Experiment gives AgCoO2 (R-3m) a = 2.873, c = 18.336 Å (3-layer polytype, powder).
Q: What does DFT (PBEsol) give for silver cobaltite [R-3m]?
A: The density is 7.966 g/cm³, the mean distance to the nearest neighbour is 2.074 Å, the lattice constant a is 2.801 Å, the lattice constant c is 18.30 Å and the mean distance from the Ag site to its 6 nearest neighbours is 2.629 Å.

Q: What does DFT (PBE) give for Ca1 Hf1 O8 Ta2 [P2] (under uniaxial strain of -2.4% in the [001] direction)?
A: The energy relative to the unstrained cell is 4.425 meV/atom and the uniaxial stress, positive in tension is -4.464 GPa.

Q: What does vdW-DF-C09 give for CuAu-I ordered InGaAs2 [P-4m2] (-0.75% biaxial strain parallel to (001))?
A: The volume is 25.9 Å³ per atom.

Q: What does HSE06@PBE give for Cd2 Hg1 S3 [I-4m2] (+1% biaxial strain parallel to (001)) (remark: doubtful: the k-mesh, or the interpolation on it, may be too coarse)?
A: The theoretical smallest direct gap is 1.312 eV.

Task: estimate the DFT-LDA result for Fe1 Mn1 Ni5 Pd1 [P4/mmm].
Answer: density of states within about 0.2 eV of the Fermi level 0.847 states/eV per atom, spin polarisation near the Fermi level -25.66 % and largest spin moment on one atom 2.988 μB

Task: estimate the TPSS result for MnTiS2Br2 [Pmm2].
Answer: net moment 0.67 μB per atom

Task: estimate the DFT (PBEsol) result for Co4 Mo1 Nb1 [F-43m] (+3% uniaxial deformation along [111], cell otherwise fixed).
Answer: mean distance to the nearest neighbour 2.457 Å, shortest distance from Nb to its first shell of neighbours 2.723 Å and longest distance from Nb to its first shell of neighbours 2.881 Å

Q: What does DFT-LDA give for Ge1 N4 Si2 [Pm] (-3.6% biaxial strain parallel to (100)) (remark: doubtful)?
A: The hole mass (harmonic mean over directions) is 3.175 m_e and the energy relative to the unstrained cell is 40.03 meV/atom.